compound & symmetry & case & theory & remark & average volume per atom [Å^3/atom] & experimental value \\
\hline
lithium metathioborate & P3m1 & ε_[0001] = +1%, uniaxial & DFT (LDA) & - & 14.4 & - \\
Pb3Se2Te & C2/m & chemically ordered, Immm & DFT-PBEsol & - & 30.0 & - \\
cubic SrTiO3 & Pm-3m & - & DFT-PBE & - & 12.3 & volume 11.91 Å³/atom (diffraction) \\
AgNa3S2 & Ibam & - & RPBE & - & 25.2 & volume 23.06 Å³/atom (diffraction) \\
AlBN2 & P3m1 & +4.5% biaxial strain parallel to (0001) & DFT-PBE & - & 9.0 & - \\
Mo2W2NbHf & Imm2 & - & DFT-PBEsol & - & 17.3 & - \\
As4S3Se3 & Cm & -2.25% biaxial strain in the (100) plane & PBE+D3(BJ) & - & 21.0 & - \\
Sn5S3Se7 & Cm & - & PBE+D3(BJ) & - & 24.7 & - \\
Cu2InGaSe4 & I-4 & -1.5% biaxial strain in the (100) plane & DFT-PBE & - & 24.5 & - \\
Cu5In3O4 & C2 & - & SevenNet-l3i5 (machine-learned potential) & - & 16.2 & - \\
tetradymite-type Sb2SeTe2 & - & - & PET-MAD-S 1.6+D3(BJ) (machine-learned potential) & - & 31.1 & volume 30.32 Å³/atom (302 K, diffraction) \\
TaP & P-6m2 & - & DFT-PBE & - & 15.9 & - \\
CoIrAgCu & P3m1 & - & MACE-MPA-0 (machine-learned potential) & - & 14.1 & - \\
CrMo2Sc & P2/m & -2% biaxial strain parallel to (100) & DFT-PBEsol & - & 15.0 & - \\
silicon carbide & P3m1 & - & Tersoff (force field) & - & 10.6 & SiC (R3m): volume 10.36 Å³/atom (diffraction) \\
NiFeSi2O6 & R-3 & +2% biaxial strain parallel to (0001) & MACE-MPA-0 (machine-learned potential) & - & 11.3 & - \\
GeSiO4 & Cmmm & - & DFT-PBE & - & 9.0 & - \\
ZnSCl & P21/m & - & PBE+D3(BJ) & - & 18.9 & - \\
AlGaP2 & P3m1 & - & GFN1-xTB (tight binding) & - & 21.9 & - \\
TlMg2Li & Fm-3m & - & DFT-PBE & - & 21.4 & volume 19.97 Å³/atom (diffraction) \\
stannite-type CZTS & - & ε_[001] = -1%, uniaxial & DFT-PBE & - & 20.4 & unstrained Cu2ZnSnS4 (I-4): volume 20.02 Å³/atom (293 K, diffraction) \\
Hf2Ca2GeCl5 & Immm & - & DFT-PBE & doubtful: it relaxed to a cell whose proportions differ from the given one's by over 8% & 24.7 & - \\
CuPt-ordered GaAlAs2 & R3m & -0.75% uniaxial strain along [0001] & GFN1-xTB (tight binding) & - & 22.7 & - \\
beta-germanium nitride & - & -1.2% biaxial strain parallel to (0001) & DFT-PBEsol & - & 12.3 & - \\
sodium metathioborate & P21/c & - & DFT-PBEsol & - & 24.9 & NaBS2 (R-3c): volume 20.65 Å³/atom (diffraction) \\
CuGdCaO4 & I4mm & - & DFT-PBEsol & - & 11.7 & - \\
NbTiSr2O6 & P4/mmm & - & WC & - & 12.5 & - \\
hexagonal molybdenum ditelluride & - & - & r2SCAN+rVV10 & - & 25.7 & volume 24.96 Å³/atom (diffraction) \\
Ni4SiHf3 & Pm & - & DFT-r2SCAN & - & 14.8 & - \\
Sr2NiMoO6 & I4/m & - & PBE+U & - & 12.6 & volume 12.16 Å³/atom (diffraction) \\
rock-salt indium phosphide & Fm-3m & - & rVV10 & - & 21.8 & InP (F-43m): volume 25.41 Å³/atom (diffraction) \\
Ni3Pt & Cmmm & - & DFT-PBE & - & 12.3 & - \\